Computed values

formula & symmetry & system & functional & remark & result & measured \\
\hline
Au5Sn4Bi & P3m1 & - & r²SCAN & - & formation energy 0.02 eV/atom & - \\
RuPt$_{4}$NiSi$_{4}$ & Amm2 & -0.5% uniaxial strain along [100] & WC & - & density of electronic states g(E) within roughly 0.2 eV on either side of the Fermi level 0.476 states/eV per atom & - \\
CmPt$_{2}$ & Fd$\bar{3}$m & +1% uniaxial strain along [111] & r²SCAN & - & magnetic moment 2.35 μB/atom & - \\
β-PbO & Pbcm & +3.6% biaxial strain in the (100) plane & revTPSS & - & average electron effective mass 0.35 m₀ & - \\
CdSiO3 & P21/c & - & PBEsol+D3 & - & hole effective mass (harmonic mean over directions) 3.352 m₀ & - \\
Hf$_{2}$ZrTiO$_{8}$ & C2/m & +1.5% biaxial strain in the (001) plane & DD-r2SCANH & - & calculated band-gap energy 4.53 eV & - \\
Pd$_{6}$AuCu$_{2}$Sn$_{3}$ & Pmmm & -0.75% biaxial strain in the (010) plane & PBEsol & - & cell volume per atom 15.5 A^3/atom & - \\
HfVF$_{6}$ & Fm$\bar{3}$m & - & PBEsol & - & magnetic moment 0.38 μB/atom & - \\
TaTi$_{2}$ & Fd$\bar{3}$m & - & PBEsol & - & formation energy 0.20 eV/atom & - \\
K$_{2}$ReF$_{6}$ & P$\bar{3}$m1 & - & LDA & - & magnetic moment 0.33 μB/atom & - \\
BaPtNiAl5 & Imm2 & - & PET-OMat-S (machine-learned potential) & without LO-TO splitting & highest Γ-point phonon frequency 425 cm^-1 & - \\
C$_{2}$H$_{2}$Cl$_{4}$ & P2$_{1}$/c & - & r²SCAN & doubtful & average electron effective mass 6.41 m₀ & - \\
Pb$_{3}$Zn$_{2}$Te$_{5}$ & R$\bar{3}$m & - & r²SCAN & - & formation energy -0.36 eV/atom & - \\
PbCd$_{4}$Te$_{5}$ & I4/mmm & - & r²SCAN & doubtful & density of electronic states g(E) within roughly 0.2 eV on either side of the Fermi level 0.327 states/eV per atom & - \\
GeSi$_{5}$ & P$\bar{3}$m1 & - & HSEsol & - & calculated band-gap energy 0.84 eV & - \\
TiPd2Ag4 & C2/m & - & PBEsol & - & cell volume per atom 15.8 A^3/atom & - \\
Ru4Pd4Ni & I4/mmm & +2% uniaxial strain along [001] & r²SCAN & - & mean transverse normal strain -0.684 % & - \\
B2 InP & - & - & r²SCAN & - & cell volume per atom 20.1 A^3/atom & InP (F-43m): volume = 25.03 Å³/atom (diffraction) \\
Sn$_{4}$Si$_{3}$ & R3m & -1% biaxial strain in the (0001) plane & LDA & - & calculated band-gap energy 0.00 eV & - \\
RbCrS$_{2}$O$_{8}$ & P$\bar{3}$ & - & TASK & - & largest atomic spin magnetic moment 3.031 Bohr magnetons & - \\
TiNbCo$_{2}$Cu & Ama2 & - & PBEsol & - & formation energy -0.16 eV/atom & - \\
TaV$_{2}$Ni$_{6}$Zn$_{3}$ & Cmmm & - & LDA & - & density of electronic states g(E) within roughly 0.4 eV on either side of the Fermi level 0.659 states/eV per atom & - \\
GaHfZr$_{2}$N$_{4}$ & P2/m & - & PBEsol & - & calculated band-gap energy 0.00 eV & - \\
Bi$_{4}$Ge$_{3}$O$_{12}$ & I4/mmm & - & rev-vdW-DF2 & - & formation energy -1.55 eV/atom & - \\